{"formula": "URhB4", "sg": "Cmmm", "xc": "r²SCAN", "calculated band gap [eV]": 0.00}
{"formula": "Y2HfO5", "sg": "C2/m", "xc": "HSE", "calculated band gap [eV]": 5.17}
{"formula": "BaMg(CO3)2", "sg": "R-3m", "xc": "HSE", "calculated band gap [eV]": 6.06}
{"formula": "RbSnF3", "sg": "P21/m, #11", "xc": "evGW0", "calculated band gap [eV]": 6.30}
{"formula": "Cs4NiO5", "sg": "Cm", "xc": "r²SCAN+U", "calculated band gap [eV]": 0.00}
{"formula": "BaCaSe2", "sg": "R-3m", "xc": "GGA-PBE", "calculated band gap [eV]": 1.90}
{"formula": "sulvanite copper niobium selenide", "xc": "GGA-PBE", "calculated band gap [eV]": 1.37, "expt.": "band gap = 2.13 eV (optical)"}
{"formula": "NaSrTaS4", "sg": "I-4", "xc": "r²SCANh", "calculated band gap [eV]": 2.79}
{"formula": "AgHS", "sg": "P41, #76", "xc": "r²SCANh", "calculated band gap [eV]": 2.70}
{"formula": "cubic lithium zinc antimonide", "xc": "HSE", "calculated band gap [eV]": 1.42}
{"formula": "PaSe2Cl", "sg": "Pm, #6", "xc": "HSE", "calculated band gap [eV]": 1.16}
{"formula": "Ba2RhTaSe6", "sg": "P-3m1, #164", "xc": "HSE", "calculated band gap [eV]": 0.97}
{"formula": "Al2CrO4", "sg": "Imma, #74", "xc": "r²SCAN", "calculated band gap [eV]": 0.98}
{"formula": "K3Ca2Cm3S8", "sg": "R-3m", "xc": "r²SCAN", "calculated band gap [eV]": 2.27}
{"formula": "Rb4Au7Sn2", "sg": "R-3m, #166", "xc": "r²SCAN", "calculated band gap [eV]": 0.00}
{"formula": "CsLu6SbS11", "sg": "Pm", "xc": "HSE", "calculated band gap [eV]": 2.15}
{"formula": "(SBr2Cl)(SO3Br)", "sg": "P-1, #2", "xc": "r²SCAN+D4", "calculated band gap [eV]": 2.69}
{"formula": "Ca3In2Te4", "sg": "P-3m1, #164", "xc": "r²SCAN", "calculated band gap [eV]": 0.64}
{"formula": "LiNd2WO6", "sg": "P21/c, #14", "xc": "GGA-PBE", "remark": "4f levels left out", "calculated band gap [eV]": 0.00}
{"formula": "KB2PO6", "sg": "Fdd2, #43", "xc": "HSE", "calculated band gap [eV]": 8.56}
{"formula": "Rb2NaAs7", "sg": "P1, #1", "xc": "r²SCAN", "calculated band gap [eV]": 1.85}
{"formula": "RbAuI3", "sg": "C2/m, #12", "xc": "HSE", "calculated band gap [eV]": 1.17, "expt.": "band gap = 1.11 eV (distorted double perovskite, monoclinic, powder absorption spectroscopy)"}
{"formula": "ScPtZn2", "sg": "Pmmn, #59", "xc": "r²SCAN", "calculated band gap [eV]": 0.00}
{"formula": "Na3Co5O8", "sg": "R-3m, #166", "xc": "r²SCAN+U", "calculated band gap [eV]": 2.19}
{"formula": "SrAgTeF", "sg": "P4/nmm, #129", "xc": "r²SCANh", "calculated band gap [eV]": 2.39}
{"formula": "K2TlFe3O6", "sg": "C2", "xc": "HSE", "calculated band gap [eV]": 3.31}
{"formula": "BaGe2Te2", "sg": "P-3m1, #164", "xc": "r²SCAN+rVV10", "calculated band gap [eV]": 0.00}
{"formula": "YIr2Si2", "sg": "P4/nmm", "xc": "r²SCAN", "calculated band gap [eV]": 0.00, "expt.": "band gap = 0 eV (a metal, no gap)"}
{"formula": "Sr2CrCl6", "sg": "P-1, #2", "xc": "r²SCAN+rVV10", "calculated band gap [eV]": 1.95}
{"formula": "NaTaWO6", "sg": "Ima2, #46", "xc": "DD-r²SCANH with spin-orbit coupling", "calculated band gap [eV]": 5.54}
{"formula": "barium iron molybdenum oxide", "sg": "Cmcm, #63", "xc": "r²SCAN", "calculated band gap [eV]": 0.00}
{"formula": "β-MnO2", "sg": "P42/mnm", "xc": "r²SCAN+U", "calculated band gap [eV]": 0.72, "expt.": "band gap = 0.26 eV (powder)"}